{"compound": "LaSc5O9", "space_group": "Cm", "method": "hybrid DFT (HSE06)", "computed band gap [eV]": 4.73}
{"compound": "Ti2Sn3C5", "space_group": "R3m, No. 160", "method": "DD-RSH-CAM", "computed band gap [eV]": 1.47}
{"compound": "ordered AlAs0.8Sb0.2", "space_group": "R3m, No. 160", "method": "hybrid DFT (HSE06)", "computed band gap [eV]": 1.22}
{"compound": "CaMgAu2", "space_group": "P4/mmm, No. 123", "system": "applied [100]–[001] shear of +3.6%", "method": "vdW-DF", "computed band gap [eV]": 0.00}
{"compound": "D1a WNi4", "method": "optB88-vdW", "computed band gap [eV]": 0.00}
{"compound": "Ru6Zn4SiGe", "space_group": "C2/m", "method": "optB88-vdW", "computed band gap [eV]": 0.00}
{"compound": "ScCd3AlO6", "space_group": "R3m, No. 160", "system": "same cell size and shape as ScZn3AlO6", "method": "DD-r2SCANH", "computed band gap [eV]": 3.41}
{"compound": "BaVN2", "space_group": "P4/nmm, No. 129", "method": "hybrid DFT (HSE06)", "computed band gap [eV]": 0.00}
{"compound": "Rh2O3(II)-type Al2O3", "method": "hybrid DFT (HSE06)", "computed band gap [eV]": 7.57, "lab value": "Al2O3 (alpha (corundum), R-3c): optical gap = 8.7 eV (optical absorption)"}
{"compound": "Ra2LaSbO6", "space_group": "R-3", "system": "+1.5% uniaxial strain along [11-20]", "method": "DD-r2SCANH", "computed band gap [eV]": 6.73}
{"compound": "KSrHf2O6", "space_group": "P4/mmm", "method": "hybrid DFT (HSE06)", "computed band gap [eV]": 0.00}
{"compound": "ordered Sn0.5Si0.5O2", "space_group": "I-4, No. 82", "system": "uniaxially strained by -1.2% along [100]", "method": "hybrid DFT (HSE06)", "computed band gap [eV]": 5.24}
{"compound": "Ta3N5", "space_group": "Cmcm", "system": "+2.25% biaxial strain in the (010) plane, other dimensions held", "method": "HISS+SOC", "computed band gap [eV]": 2.70}
{"compound": "SrPt5", "space_group": "P6/mmm, No. 191", "system": "biaxial ε∥ = +2.4%, (10-10) plane", "method": "HSEsol", "computed band gap [eV]": 0.00}
{"compound": "CuAu-ordered CuInS2", "space_group": "P-4m2, No. 115", "system": "biaxial ε∥ = -0.5%, (001) plane", "method": "HISS", "computed band gap [eV]": 1.84, "lab value": "unstrained CuInS2 (chalcopyrite, I-42d): band gap = 1.53 eV (single crystal, 300 K, spectroscopic ellipsometry)"}
{"compound": "Ca2NI", "space_group": "P6_3/mmc, No. 194", "system": "0.5 GPa", "method": "DFT-PBEsol", "computed band gap [eV]": 2.21}
{"compound": "ordered Zr0.25Ti0.75Sb0.5P0.5", "space_group": "P3m1, No. 156", "method": "DFT (LDA)", "computed band gap [eV]": 0.00}
{"compound": "TiF3", "space_group": "Pm-3m", "method": "DFT-PBEsol", "computed band gap [eV]": 0.00}
{"compound": "GaSb3As4", "space_group": "P-3m1, No. 164", "method": "optB88-vdW", "computed band gap [eV]": 0.00}
{"compound": "wurtzite BeS", "space_group": "P6_3mc, No. 186", "system": "+1.5% biaxial (11-20) strain at constant perpendicular cell length", "method": "hybrid DFT (HSE06)", "computed band gap [eV]": 4.68, "lab value": "unstrained BeS (F-43m): band gap = 5.5 eV"}
{"compound": "Ca2ThS4", "space_group": "Cmmm, No. 65", "system": "[001] axis strained by -4.5%, remaining dimensions unchanged", "method": "PBE0+SOC", "computed band gap [eV]": 3.78}
{"compound": "Ag2GaBO4", "space_group": "I-4", "method": "DFT (r2SCAN)", "computed band gap [eV]": 0.91}
{"compound": "Ta4Cu3", "space_group": "P6/mmm, No. 191", "method": "DFT (LDA)", "computed band gap [eV]": 0.00}
{"compound": "ordered Ga1.5Al0.5NP", "space_group": "Cm, No. 8", "method": "DFT (LDA)", "remark": "doubtful: the gap is so narrow that the bands may be crossed or inverted", "computed band gap [eV]": 0.09}